At the DFT (PBE) level, face-centered cubic hafnium shows a bulk modulus K of 103 GPa. In the lab, Hf (phase not stated) shows a bulk modulus of 109 GPa (measurement temperature between 1 and 300 K).
At the PET-OMat-S (machine-learned potential) level, Zr$_3$TiSiAl$_3$ (space group Pm) shows a bulk modulus K of 108 GPa.
At the DFT (LDA) level, rock-salt InN (space group Fm-3m) shows a bulk modulus K of 185 GPa. As measured, InN (Fm-3m) has a bulk modulus of 170 GPa.
According to GFN1-xTB (tight binding), Al$_3$P$_2$As (space group Imm2) has a bulk modulus K of 69 GPa.
At the PET-MAD-S 1.6 (machine-learned potential) level, YScAlN3 (space group P3m1) shows a bulk modulus K of 189 GPa.
According to PET-OMAD-S (machine-learned potential), In$_3$PAs$_2$ (space group P3m1) has a bulk modulus K of 56 GPa.
At the DFT (PBE) level, beta-Si3N4 (space group P63/m) (started as P63/m) shows a bulk modulus K of 235 GPa. As measured, Si3N4 (P63/m) has a bulk modulus of 259 GPa (single crystal, from elastic constants measured by Brillouin scattering).
At the PW91 level, LuIn$_2$Si (space group P4/mmm) shows a bulk modulus K of 64 GPa.
At the rigid-ion Morse (force field) level, Mg2GeO4 (space group P-3m1) shows a bulk modulus K of 108 GPa. Experiment gives Mg2GeO4 (olivine, Pnma) a bulk modulus of 120 GPa (single crystal, 298 K, adiabatic).
According to PET-OMat-S (machine-learned potential), Cd$_3$GaN (space group Pm$\bar{3}$m) has a bulk modulus K of 64 GPa.
At the PET-OMat-S+D3(BJ) (machine-learned potential) level, La2Se3 (space group R-3m) shows a bulk modulus K of 32 GPa.
According to PET-MAD-S 1.6 (machine-learned potential), WRe$_3$S$_4$Te$_4$ (space group R3m) has a bulk modulus K of 74 GPa.